Simulation summary

According to HSE06@PBE, a sheet of Mg2H2O3 (+0.75% biaxial strain in its plane) has an ionization energy of 5.14 eV.
At the vdW-DF-cx level, Al2YLaO6 in R32, no. 155 (+1.2% uniaxial strain along [0001]) shows a mean electron effective mass of 1.28 m_e.
At the MACE-MPA-0 (machine-learned potential) level, a sheet of BN (+1.5% biaxial strain in its plane) shows an energy relative to the unstrained cell of 9.780 meV/atom and a mean in-plane stress, positive in tension of 3.725 N/m.
According to PBE+D4, AlB5N6 in R32, no. 155 (+1.6% uniaxial strain along [11-20]) has a mean electron effective mass of 0.98 m_e.
According to DFT (PBE), RuAsP in Pmn21, no. 31 (-0.75% uniaxial strain along [001]) has a calculated smallest direct gap of 0.863 eV.
According to DFT (PBEsol), PbCsBr2I in P4/mmm, no. 123 has a volume of 43.5 Å³/atom.
According to DFT (PBEsol), CaLa2S4 in I-42d (remark: without LO-TO splitting) has a highest zone-center phonon frequency of 287 cm-1.
At the r2SCAN meta-GGA level, CrTiO4 in Pmn21, no. 31 (+1.5% shear strain between [010] and [001]) shows a density of states within about 0.4 eV of the Fermi level of 0.158 states/eV per atom, a spin polarisation near the Fermi level of 100 % and a largest spin moment on one atom of 1.757 μB.
In experiments on CaCO3 (Pnma), a = 5.739, b = 4.962, c = 7.971 Å (diffraction, on the paper's own axes). In experiments on unstrained CaCO3 (aragonite, Pnma), the density is 3 g/cm³. According to DFT (PBE), calcium carbonate in Pnma, no. 62 (-2% uniaxial strain along [001]) has a lattice constant a of 6.728 Å, a lattice constant b of 8.570 Å, a lattice constant c of 4.452 Å, a density of 2.590 g/cm³, a mean distance to the nearest neighbour of 1.514 Å and a shortest distance from Ca to its first shell of neighbours of 2.380 Å.
According to r2SCAN meta-GGA, SnSr3I8 in P3m1, no. 156 (remark: doubtful) has a hole mass (harmonic mean over directions) of 3.550 m_e.
At the DFT (PBE) level, Hg3Ca3As2P in P-6, no. 174 shows a volume of 24.4 Å³/atom.
According to rev-vdW-DF2, ordered Sn0.5Si0.5SSe in P2/m, no. 10 has a mean electron effective mass of 0.25 m_e.
According to DFT (PBE), TaPb2FeO6 in Fm-3m, no. 225 (remark: not the ground state) has a density of 9.418 g/cm³, a mean distance to the nearest neighbour of 2.176 Å, a lattice constant a of 8.077 Å and a mean distance from the Fe site to its 6 nearest neighbours of 2.037 Å.
According to revPBE+D3(BJ), antiperovskite Sr3PbO in Pm-3m has a calculated band gap of 0.00 eV.
According to HSE06@PBE, Ba2NI in R-3m, no. 166 has a calculated band gap of 2.02 eV.
According to r2SCAN meta-GGA, Ga2NP in P-3m1, no. 164 (remark: doubtful: it includes the strain energy of another functional's geometry) has a formation energy of 0.33 eV/atom.
At the rigid-ion Morse (force field) level, ordered Mg0.5Zn0.5O in P3m1, no. 156 (-1% biaxial strain in the (0001) plane) shows a volume of 11.8 Å³/atom.
According to DFT (PBEsol), CuMo2 in P-3m1, no. 164 has a density of 9.818 g/cm³, a mean distance to the nearest neighbour of 2.667 Å, a lattice constant a of 2.690 Å, a lattice constant c of 27.57 Å and a mean distance from the Mo site to its 12 nearest neighbours of 2.759 Å.
At the PBE+U level, V2LaLi2O7 in I4/mmm, no. 139 shows a formation energy of -2.76 eV/atom.
At the r²SCAN+rVV10 level, SnWS3Te in P3m1, no. 156 shows a density of states within about 0.2 eV of the Fermi level of 0.122 states/eV per atom.
According to r2SCAN meta-GGA, Mn3SnC in Pm-3m (remark: doubtful) has a volume of 14.3 Å³/atom.
At the DFT (PBEsol) level, Ruddlesden–Popper Nb2SrLi2O7 in I4/mmm, no. 139 (+1.5% biaxial strain in the (001) plane) shows an energy relative to the unstrained cell of 5.246 meV/atom and a mean in-plane stress, positive in tension of 4.895 GPa.
According to PET-OMat-S (machine-learned potential), ZrHfSi2 in P21/m (remark: without LO-TO splitting) has a highest zone-center phonon frequency of 389 cm-1.
According to DFT-LDA, B2NP in C2/m (at 0.5 GPa) has a volume of 11.7 Å³/atom.